Computed values

crystal & space group & theory & formation enthalpy [eV atom⁻¹] & experimental value \\
\hline
CoPSe & Pbca & r²SCAN & -0.47 & - \\
Ni-Au-Sn compound NiAuSn & Pnma, No. 62 & r²SCAN & -0.15 & - \\
MoRhP (molybdenum rhodium phosphide) & Pnma, No. 62 & r²SCAN & -0.64 & - \\
α-V3S & - & r²SCAN & -0.62 & - \\
Cu2BeSnSe4 (copper beryllium tin selenide) & I-4, No. 82 & r²SCAN & -0.49 & - \\
cubic RbGeI3 & - & r²SCAN & -0.86 & - \\
MgHfN2 & I41/amd & r2SCANh & -1.70 & - \\
Ce-Ni compound CeNi5 & P6/mmm, No. 191 & r²SCAN & -0.30 & formation enthalpy = -168.6 kJ/mol (powder, high-temperature direct synthesis calorimetry) \\
tetragonal Mn2Ca3Ge3O12 garnet & - & r2SCAN+U & -2.50 & - \\
FeMn2AsO6 & P21/c, No. 14 & r²SCAN & -1.66 & - \\
CaLaCoNbO6 & Pc & HSE06 & -2.88 & - \\
K6Li2MnW6O24·12H2O & R-3m, No. 166 & r2SCAN+U+rVV10 & -1.71 & - \\